Computed values

## ferroelectric NaNO2, +0.8% uniaxial strain along [001]
WC results
calculated smallest direct gap: 2.596 eV
measured: unstrained NaNO2 (Imm2): optical gap 3.22 eV (77 K, optical absorption onset)

## rhombohedral Li2CoMn3O8 (space group R3m, no. 160), -1% biaxial strain in the (0001) plane
SevenNet-0 (machine-learned potential) results
volume: 10.1 Å³ per atom

## IrNi3Si8 (space group R-3m)
PBE results
density: 5.859 g/cm³
mean distance to the nearest neighbour: 2.364 Å
lattice constant a: 3.905 Å
lattice constant c: 38.17 Å
mean distance from the Ir site to its 8 nearest neighbours: 2.444 Å

## orthorhombic HfTi3O8 (space group Immm, no. 71), +2.4% biaxial strain in the (001) plane
GFN1-xTB (tight binding) results
hole mass (harmonic mean over directions): 0.817 m_e
energy relative to the unstrained cell: 11.98 meV/atom
mean in-plane stress, positive in tension: 7.751 GPa

## monoclinic Mo2CoS4 (space group C2/m, no. 12), +1.5% biaxial strain in the (001) plane
GFN1-xTB (tight binding) results
calculated band gap: 0.00 eV

## trigonal Pb6S5Se (space group P-3m1, no. 164)
PET-OMat-S (machine-learned potential) results
energy of formation: -0.55 eV per atom

## KNbO3 (space group P4mm), -0.8% biaxial strain in the (001) plane
PBE results
lattice constant a: 3.962 Å
lattice constant c: 4.292 Å
density: 4.436 g/cm³
mean distance to the nearest neighbour: 2.089 Å
shortest distance from Nb to its first shell of neighbours: 1.826 Å
longest distance from Nb to its first shell of neighbours: 1.997 Å
measured: unstrained KNbO3 (rhombic, Amm2): density 4.64 g/cm³; unstrained KNbO3 (tetragonal perovskite, P4mm): a = 3.997 Å

## WS2, two-dimensional (2D) nanosheet, +1% biaxial strain in its plane
Stillinger-Weber (force field) results
energy relative to the unstrained cell: 2.689 meV/atom
mean in-plane stress, positive in tension: 1.492 N/m

## TiMn6Ge6 (space group P6/mmm)
PBE results
largest spin moment on one atom: 2.150 μB

## As2S3 (space group R-3m)
r²SCAN+rVV10 results
lowest optical phonon at the zone centre (negative if imaginary): -35.86 cm⁻¹

## orthorhombic CuF2 (space group Pbca, no. 61)
r²SCAN+rVV10 results
remark: not the ground state
highest zone-centre vibration of the computed cell: 522.6 cm⁻¹
largest spin moment on one atom: 0.781 μB
measured: CuF2 (P21/c): ordered moment 0.75 μB (for Cu, at 1.9 K, by neutron diffraction, on a powder)

## monoclinic CoPtNi2 (space group P2/m, no. 10)
EAM (force field) results
volume: 11.6 Å³ per atom

## hexagonal SiC (space group P6_3/mmc, no. 194)
PBE results
density of states within about 0.2 eV of the Fermi level: 0.120 states/eV per atom
energy relative to the P3m1 structure: 786.1 meV/atom

## Pb2P2O7 (space group P21/c)
PBE results
remark: doubtful
mean electron mass: 0.86 electron masses

## FeCl2, two-dimensional (2D) nanosheet
HSE03 results
largest spin moment on one atom: 3.651 μB

## Al2NP (space group P-4m2)
WC results
hole mass (harmonic mean over directions): 0.481 m_e